crystal & symmetry & functional & atomic volume [Å³ per atom] & measured \\
\hline
LaInO2 & P-3m1 & DFT-r2SCAN & 24.2 & - \\
VCrH2 & P2/m & DFT-r2SCAN & 8.5 & - \\
K₂MoO₄(CO₂) & C2 & DFT-PBEsol & 18.6 & - \\
Li₂MgBiH & Immm & optB86b-vdW & 17.5 & - \\
ZnBr2 & P3121 & DFT-r2SCAN & 30.6 & ZnBr2 (I41/acd): volume 29.42 Å³/atom (diffraction) \\
Zr₃CN₂ & P-3m1 & DFT-r2SCAN & 12.4 & - \\
cubic strontium thorate & - & DFT-HSE06 & 18.6 & - \\
CdSnSiO₅ & C2/c & DFT-HSE06 & 12.3 & - \\
ScTa2C3 & P-3m1 & DFT-r2SCAN & 11.5 & - \\
mercuric bromoiodide & P4₂mc & r2SCAN+D4 & 37.2 & - \\
2H-WSe2 & P63/mmc & optB86b-vdW & 20.6 & volume 20.26 Å³/atom (diffraction) \\
CdTi(BO3)2 & R-3c & r2SCAN+rVV10 & 10.1 & - \\
InGa₂AsP₂ & Cm & r2SCAN+rVV10 & 22.6 & - \\
rhombohedral silver bismuth diselenide & - & DFT-r2SCAN & 24.9 & volume 24.77 Å³/atom (diffraction) \\
LiThGeAs & P4/nmm & DFT-r2SCAN & 21.2 & - \\
SnGeF4 & P21 & optB86b-vdW & 16.8 & - \\